Simulation summary

Crystal & Symmetry & System & Theory & Result & expt. \\
\hline
Tl₂O & - & freestanding sheet, double layer, interlayer rotation 180°, Tl–Tl eclipsed across the interface & DFT-r2SCAN & a 3.524 Å; mean nearest-neighbour (NN) spacing 2.540 Å; thickness excluding van der Waals radii 10.30 Å; center-to-center interlayer distance 7.260 Å & - \\
ScBiSe₂Te & - & freestanding sheet & PBE+D3(BJ) & a 4.046 Å; mean nearest-neighbour (NN) spacing 2.827 Å; thickness excluding van der Waals radii 6.777 Å & - \\
In2GaSe4 & - & sheet & PBE+D3(BJ) & a 4.077 Å; mean nearest-neighbour (NN) spacing 2.580 Å; thickness excluding van der Waals radii 10.33 Å & - \\
BaAgBi & P6₃/mmc, No. 194 & - & DFT-PBE & a 5.017 Å; c-axis length 9.433 Å; mass density 7.336 g cm⁻³; mean nearest-neighbour (NN) spacing 3.176 Å; average bond length from Ag to its 3 closest atoms 2.896 Å & a = 4.949, c = 9.132 Å (powder XRD) \\
InGaSeTe & - & freestanding sheet, 2L, parallel, top-layer Se over bottom-layer Te & PBE+D3(BJ) & a 4.035 Å; mean nearest-neighbour (NN) spacing 2.638 Å; thickness excluding van der Waals radii 14.36 Å; center-to-center interlayer distance 9.107 Å & - \\
HfTe₂ & - & freestanding sheet, 2L, parallel, top-layer Te over bottom-layer Hf & PBE+D3(BJ) & a 3.888 Å; mean nearest-neighbour (NN) spacing 2.876 Å; thickness excluding van der Waals radii 10.45 Å; center-to-center interlayer distance 6.846 Å & - \\
orthorhombic NiGe & Pnma, No. 62 & - & DFT-PBE & a 5.400 Å; lattice constant b 3.476 Å; c-axis length 5.847 Å; mass density 7.949 g cm⁻³; mean nearest-neighbour (NN) spacing 2.355 Å; average bond length from Ni to its 10 closest atoms 2.587 Å & a = 5.4, b = 3.45, c = 5.85 Å (powder, X-ray diffraction, on the paper's own axes) \\
NbSe₂ & - & freestanding sheet, bilayer, 180° twist, Se on top of Nb & PBE+D3(BJ) & a 3.422 Å; mean nearest-neighbour (NN) spacing 2.594 Å; thickness excluding van der Waals radii 9.706 Å; center-to-center interlayer distance 6.334 Å & - \\